Simulation summary

formula, space group, case, experiment, theory, remark, calculated band gap [eV]
NbCr3C4, Pmmm, -, -, PBE, -, 0.00
rhombohedral Ge3Ru4Si, R3, -, -, HSE06, "doubtful: the step to a band edge, which was taken from another method's bands, may not hold here", 0.64
RuNiSi2, P21, +1.6% biaxial strain in the (100) plane, -, HSE03, doubtful: so small a gap may close between the k-points, 0.03
STeTi, -, "two-dimensional (2D) nanosheet, +1% equibiaxial in-plane strain", -, RPBE, -, 0.00
defect chalcopyrite Ga2HgS4, -, +1% biaxial strain parallel to (001), unstrained Ga2HgS4 (I-4): band gap 2.84 eV, GLLB-SC, -, 2.95
AgBaLaTeO6, F-43m, -, -, HSE06@PBE, -, 2.28
trigonal C4HfSi3, P3m1, -, -, PBE, -, 0.87
trigonal Al4S2SeTe, P3m1, +0.5% biaxial strain parallel to (0001), -, GW (G0W0@PBE), -, 1.45
monoclinic Ge2SeSn2Te3, Pm, -, -, HSE06@PBE, -, 0.48
Ru2WVO8, Cmmm, on the lattice of Hf2WVO8, -, r2SCAN+rVV10, -, 0.00
triclinic CaCd2O4Zn, P1, -, -, mBJ, -, 2.47
cubic Co3Mn, Pm-3m, "biaxially strained by +1% in the (001) plane, cell otherwise fixed", -, PBEsol, doubtful, 0.00
tetragonal BiNbO6Pb2, P4/mmm, -, -, r²SCAN, -, 0.00
NaCl-type BrNa, -, "biaxially strained by +1.5% in the (111) plane, cell otherwise fixed", "unstrained BrNa (rock-salt, Fm-3m): band gap 7.5 eV (approximate)", GW (G0W0@PBE), -, 6.37
Na3PS4, I-43m, -, "Na3PS4 (P-421c): band gap 4.05 eV (powder, UV-vis diffuse reflectance)", GW (G0W0@PBE), -, 3.95
rhombohedral CdGeO6SnZn, R3, -, -, PBEsol, -, 1.45